First-principles data

With HSE12, we obtain for a (0001)-oriented film of Li$_2$NiO$_2$ (~10 Å thick) a theoretical E$_g$ of 3.62 eV. With HISS, we obtain for the (010) facet of orthorhombic Ba$_6$Mg$_5$Ag [Cmmm, #65] (9.0 Å thin film) a theoretical E$_g$ of 0.00 eV. Experimentally, Ga2Te5 (I4/m) has a smallest direct gap of 1.36 eV (film, optical absorption corrected for scattering). With HSE06+D3, we obtain for Ga2Te5 [Cmc21] a theoretical E$_g$ of 1.31 eV. Calculations on the (001) facet of triclinic Ba$_2$PN$_3$ [P$\bar{1}$, #2] (18.8 Å thin film) with hybrid DFT (HSE06) yield a theoretical E$_g$ of 2.80 eV. With hybrid DFT (HSE06), we obtain for the (110) facet of tetragonal Mg$_2$ZrTi [P4mm, #99] (8.4 Å thin film) a theoretical E$_g$ of 0.00 eV. Calculations on the (10$\bar{1}$0) facet of hexagonal La$_3$AuGa$_3$Ge$_2$ [P$\bar{6}$2m, #189] (18.9 Å thin film) with hybrid DFT (HSE06) yield a theoretical E$_g$ of 0.00 eV. With DFT (r2SCAN), we obtain for the (11$\bar{2}$0) facet of rhombohedral SrMgPd$_2$ [R$\bar{3}$m, #166] (4.5 Å thin film) a theoretical E$_g$ of 0.00 eV. With HISS, we obtain for the (101) facet of tetragonal Nb$_2$Rh [I4/mcm, #140] (4.0 Å thin film) a theoretical E$_g$ of 0.00 eV. With MS-B86bl, we obtain for the (101) facet of tetragonal LuPb$_2$ [I4/mmm, #139] (14.5 Å thin film) a theoretical E$_g$ of 0.00 eV. With DFT-PBEsol, we obtain for the (001) facet of orthorhombic Au$_8$CuIn$_2$ [Immm, #71] (17.7 Å thin film) a theoretical E$_g$ of 0.00 eV. Calculations on cubic BaSrZrTiO$_6$ [F$\bar{4}$3m, #216] with DFT-PBEsol yield a theoretical E$_g$ of 2.39 eV. With r²SCAN+SOC, we obtain for the (100) surface of Ba2CaReO6 [I4/m] (11.8 Å film) a theoretical E$_g$ of 0.00 eV. With DFT (LDA), we obtain for the (100) facet of monoclinic LiBaGaP$_2$ [C2/m, #12] (16.2 Å thin film) a theoretical E$_g$ of 0.34 eV. With DFT-PBEsol, we obtain for the (001) facet of orthorhombic Zr$_2$MoSi$_6$ [C222, #21] (6.7 Å thin film) a theoretical E$_g$ of 0.00 eV. Calculations on monoclinic Ge$_4$Sn$_2$SeTe$_5$ [Cm, #8] with HISS (remark: doubtful: the cells may differ in a second way, such as a distortion that only some of them made, so their differences needn't come from the stated change) yield a theoretical E$_g$ of 0.57 eV. With HISS, we obtain for the (100) facet of orthorhombic Ag$_3$AsS$_4$ [Pmn2$_1$, #31] (11.6 Å thin film) a theoretical E$_g$ of 2.80 eV.